C3H4N4 (P21/c): calculated and measured properties

Volume: calculated: r²SCAN+rVV10 9.13 Å³/atom | expt.: 9.98 Å³/atom (295 K, diffraction)